Calculated properties

We ran HSE06 on Cl at the Se position (site 1 of 2) in Zn3Se2Te (#156) (1 in 8) and found that its computed maximum bandgap in the neighbourhood of the Fermi energy is 1.237 eV and its computed occupied-unoccupied gap is 0.000 eV. When Pb at the Si position (site 2 of 3) in breyite (CaSiO3) (#2) (1 in 6) is calculated with r²SCAN, the computed maximum bandgap in the neighbourhood of the Fermi energy is 2.868 eV and the computed occupied-unoccupied gap is 2.868 eV. We ran r²SCAN on Sn at the In position in ordered In0.2Al0.8As0.2Sb0.8 (#160) (1 in 4) and found that its computed maximum bandgap in the neighbourhood of the Fermi energy is 0.414 eV and its computed occupied-unoccupied gap is 0.000 eV. When O substituting for N (site 6 of 6) in In5GaN6 (Cm) (5.56% O) is calculated with HSE06, the computed maximum bandgap in the neighbourhood of the Fermi energy is 0.660 eV and the computed occupied-unoccupied gap is 0.000 eV. When Rb2CuF5 (#123) is calculated with r2SCAN+D3(BJ)-ATM, the computed maximum bandgap in the neighbourhood of the Fermi energy is 4.431 eV and the computed occupied-unoccupied gap is 1.355 eV. When Pt substituting for Ge (site 2 of 2) in GeS2 (Fdd2) (1 in 12) is calculated with HSEsol, the computed maximum bandgap in the neighbourhood of the Fermi energy is 1.251 eV and the computed occupied-unoccupied gap is 1.251 eV. Experiment gives undoped GeS2 (phase not stated) a band gap of 3.4 eV. When Ag at the Ga position in zinc-blende GaN (#216) (1 in 16) is calculated with TASK, the computed maximum bandgap in the neighbourhood of the Fermi energy is 1.807 eV and the computed occupied-unoccupied gap is 0.000 eV. When undoped GaN (zincblende, F-43m) is measured, the band gap is 3.3 eV (0 K). We ran r²SCAN on W at the vanadium position in tetragonal LaVO4 (#141) (25% W) and found that its computed maximum bandgap in the neighbourhood of the Fermi energy is 3.137 eV and its computed occupied-unoccupied gap is 0.000 eV. When undoped LaVO4 (monoclinic monazite, P21/c) is measured, the band gap is 3.4 eV (powder, 300 K, diffuse reflectance). When S substituting for O in AgAlO2 (P63/mmc) (1 in 16) is calculated with vdW-DF-cx, the computed maximum bandgap in the neighbourhood of the Fermi energy is 1.489 eV and the computed occupied-unoccupied gap is 1.489 eV. As measured, AgAlO2 (Pna21) has an optical gap of 2.95 eV (at an unstated temperature, on a powder). When N at the P position (next to 2 Ga and 2 In) in ordered In0.5Ga0.5P0.5As0.5 (#25) (1 in 8) is calculated with Hartree-Fock, the computed maximum bandgap in the neighbourhood of the Fermi energy is 5.856 eV and the computed occupied-unoccupied gap is 5.856 eV. We ran PBEsol on Se at the P position (site 3 of 3) in Al7N4P3 (#8) (1 in 6) and found that its computed maximum bandgap in the neighbourhood of the Fermi energy is 0.230 eV and its computed occupied-unoccupied gap is 0.000 eV. We ran HSEsol on Te substituting for Br (next to 5 Cs and 1 Rb) in Cs3RbBr4 (Cmmm) (1 in 16) and found that its computed maximum bandgap in the neighbourhood of the Fermi energy is 2.518 eV, its computed occupied-unoccupied gap is 1.241 eV, its total spin moment per cell is 1 μ_B and its largest local spin magnetic moment μ_spin is 0.790 μ_B. When Te substituting for S (5-fold site) in Na2GeS3 (P21/c) (1 in 12) is calculated with HISS, the computed maximum bandgap in the neighbourhood of the Fermi energy is 3.768 eV and the computed occupied-unoccupied gap is 3.768 eV. We ran HSE06 on P at the O position (5-fold site) in Mg6ZrO8 (#225) (1 in 32) and found that its computed maximum bandgap in the neighbourhood of the Fermi energy is 2.304 eV, its computed occupied-unoccupied gap is 1.868 eV, its total spin moment per cell is 1 μ_B and its largest local spin magnetic moment μ_spin is 0.521 μ_B. When ordered Cd0.375Zn0.625S0.625Se0.375 (#8) is calculated with LDA, the computed maximum bandgap in the neighbourhood of the Fermi energy is 1.131 eV and the computed occupied-unoccupied gap is 1.131 eV. We ran LDA on a neutral Te-on-Zn antisite (next to 2 S, 1 Se and 1 Te) in Zn5SSe3Te (P1) (30-atom cell) and found that its computed maximum bandgap in the neighbourhood of the Fermi energy is 0.524 eV and its computed occupied-unoccupied gap is 0.524 eV. We ran MN12-SX on NaBaScSi2O7 (P21/m) and found that its computed maximum bandgap in the neighbourhood of the Fermi energy is 5.835 eV and its computed occupied-unoccupied gap is 5.835 eV. We ran LDA on In3GaAl3N7 (#160) and found that its computed maximum bandgap in the neighbourhood of the Fermi energy is 0.549 eV and its computed occupied-unoccupied gap is 0.549 eV. We ran DD-RSH-CAM on Cl at the F position in Cs4HF3 (#221) (1 in 12) and found that its computed maximum bandgap in the neighbourhood of the Fermi energy is 5.924 eV and its computed occupied-unoccupied gap is 5.924 eV. When In2Ge2O7 (#141) is calculated with r²SCAN, the computed maximum bandgap in the neighbourhood of the Fermi energy is 2.020 eV and the computed occupied-unoccupied gap is 2.020 eV. Measurements on In2Ge2O7 (C2/m) find a band gap of 4.43 eV. When NaH3PNO3 (#173) is calculated with GW (G0W0@PBEsol), the computed maximum bandgap in the neighbourhood of the Fermi energy is 8.012 eV and the computed occupied-unoccupied gap is 8.012 eV. We ran HSE06 on Y3Sc4AlN8 (#3) and found that its computed maximum bandgap in the neighbourhood of the Fermi energy is 1.153 eV and its computed occupied-unoccupied gap is 1.153 eV. When Nb at the Hf position (site 2 of 2) in ordered Hf0.75Zr0.25O2 (#121) (1 in 12) is calculated with HSE06, the computed maximum bandgap in the neighbourhood of the Fermi energy is 3.241 eV, the computed occupied-unoccupied gap is 1.770 eV and the total spin moment per cell is 1 μ_B. When Al substituting for Pb (next to 6 Te) in Pb7S2Te5 (P-1) (1 in 14) is calculated with PBEsol, the computed maximum bandgap in the neighbourhood of the Fermi energy is 0.420 eV and the computed occupied-unoccupied gap is 0.000 eV.